Computed values

Calculations on tetragonal Rh6 Zn1 Zr1 in P4/mmm with r²SCAN yield a volume of 14.5 A^3/atom.
With r²SCAN, we obtain for W2Mo3Si3 in Ibam a volume of 14.2 A^3/atom.
With r²SCAN+rVV10, we obtain for orthorhombic O7 Ti2 Zn3 in Cmc2_1 a volume of 10.1 A^3/atom.
Calculations on tetragonal Co3 Ru1 Sc4 in P4/mmm with r²SCAN yield a volume of 15.7 A^3/atom.
With HSE, we obtain for monoclinic O9 Ta3 Y1 in P2_1/m a volume of 12.4 A^3/atom.
With r²SCAN+rVV10, we obtain for orthorhombic S1 Sn3 in Pmm2 a volume of 26.6 A^3/atom.
Calculations on orthorhombic B6 Ti5 in Cmmm with r²SCAN yield a volume of 10.0 A^3/atom.
Calculations on monoclinic Co7 Fe3 in C2/m with r²SCAN yield a volume of 11.2 A^3/atom.
With HSE, we obtain for rhombohedral Nd3 O6 Pb1 in R-3 a volume of 17.1 A^3/atom.
Calculations on orthorhombic In1 Sb1 Si1 in Imm2 with r²SCAN+rVV10 yield a volume of 29.0 A^3/atom.
Calculations on orthorhombic Al4 Tb1 in Imma with r²SCAN yield a volume of 18.8 A^3/atom.
With HSE, we obtain for Ba2Mg(BO3)2 in R-3m a volume of 12.5 A^3/atom. Experimentally, Ba2Mg(BO3)2 (R-3m) has a volume of 12.38 Å³/atom (diffraction).
Calculations on monoclinic O4 Pb1 Zr1 in P2/c with r²SCAN+rVV10 yield a volume of 13.0 A^3/atom.
Calculations on orthorhombic Ag3 Ba4 Mn2 O4 Se4 in Ibam with r²SCAN yield a volume of 20.6 A^3/atom.
With r²SCAN, we obtain for tetragonal Ba2 Ge2 Mg1 O7 in P-42_1m a volume of 16.3 A^3/atom.
Calculations on monoclinic Cr5 Se8 Zn1 in C2/m with r²SCAN yield a volume of 20.1 A^3/atom.
With HSE06+D3, we obtain for orthorhombic Sn1 Te4 Zr1 in Cmc2_1 a volume of 29.1 A^3/atom.
Calculations on Nb2Pd3Se8 in Pbam with r²SCAN yield a volume of 23.4 A^3/atom.
With r²SCANh, we obtain for orthorhombic Fe2 O4 Si1 in Pnma a volume of 10.8 A^3/atom. Experiment gives it a volume of 10.94 Å³/atom (153 K, diffraction).
Calculations on spinel Mg2GeO4 with r²SCAN+rVV10 yield a volume of 9.9 A^3/atom. As measured, it has a volume of 10.01 Å³/atom (diffraction).
Calculations on orthorhombic Ge1 Se4 Sr2 in Ama2 with r²SCAN+rVV10 yield a volume of 28.8 A^3/atom. Experimentally, Ge1 Se4 Sr2 (Ama2) has a volume of 28.70 Å³/atom (diffraction).
With r²SCAN, we obtain for tetragonal Al2 Pb1 S4 in I422 a volume of 23.3 A^3/atom.
With HSE, we obtain for GaAl4Sb5 in Imm2 a volume of 29.3 A^3/atom.
Calculations on hexagonal Ga1 O3 Sc1 in P6_3cm with r²SCAN yield a volume of 10.9 A^3/atom.
Calculations on cubic Ir4 Pr1 Sr1 in F-43m with r²SCAN yield a volume of 18.9 A^3/atom.
Calculations on YSc4Zr in Amm2 with r²SCAN yield a volume of 25.8 A^3/atom.
Calculations on tetragonal Se4 Te1 Zn5 in I-4m2 with r²SCANh yield a volume of 23.8 A^3/atom.
With r²SCAN, we obtain for cubic O3 Si1 Sr1 in Pm-3m a volume of 9.8 A^3/atom. Experiment gives O3 Si1 Sr1 (C2/c) a volume of 14.92 Å³/atom (293 K, diffraction).
With HSE, we obtain for zinc-blende MgTe a volume of 33.8 A^3/atom. In the lab, MgTe (P63mc) shows a volume of 33.00 Å³/atom (diffraction).
Calculations on 1T-PdSe2 in P-3m1 with r²SCAN yield a volume of 20.5 A^3/atom. In the lab, PdSe2 (Pbca) shows a volume of 21.20 Å³/atom (diffraction).
With r²SCAN+U, we obtain for orthorhombic Co1 F4 Li2 in Imma a volume of 10.4 A^3/atom.
Calculations on Pd7Te in Fm-3m with r²SCAN yield a volume of 15.7 A^3/atom.